{"compound": "HfZrS2Te2", "space_group": "Cm", "method": "r²SCAN-L", "remark": "doubtful: it includes the strain energy of another functional's geometry", "formation energy [eV per atom]": -1.38}
{"compound": "Cs2MgBrCl3", "space_group": "Immm", "method": "r2SCAN", "formation energy [eV per atom]": -2.20}
{"compound": "SrCaPt2SiGe5", "space_group": "Amm2", "method": "MACE-MPA-0 (machine-learned potential)", "formation energy [eV per atom]": -0.60}
{"compound": "PtAg4Cu3", "space_group": "Pmmm", "method": "HSE06", "remark": "doubtful: it includes the strain energy of another functional's geometry", "formation energy [eV per atom]": 0.03}
{"compound": "Se3S5", "space_group": "P1", "method": "r²SCAN+D3(BJ)", "formation energy [eV per atom]": -0.02}
{"compound": "Sn3TeSe8", "space_group": "R-3m", "method": "TM", "remark": "doubtful: it includes the strain energy of another functional's geometry", "formation energy [eV per atom]": -0.34}
{"compound": "Mg2In7", "space_group": "P-31m", "method": "LDA", "remark": "doubtful: it includes the strain energy of another functional's geometry", "formation energy [eV per atom]": -0.05}
{"compound": "trilead tetraoxide", "space_group": "P42/mbc", "method": "SevenNet-0 (machine-learned potential)", "formation energy [eV per atom]": -1.08, "measured": "formation enthalpy = -718.6 kJ/mol (298 K, Kubaschewski thermochemical tables)"}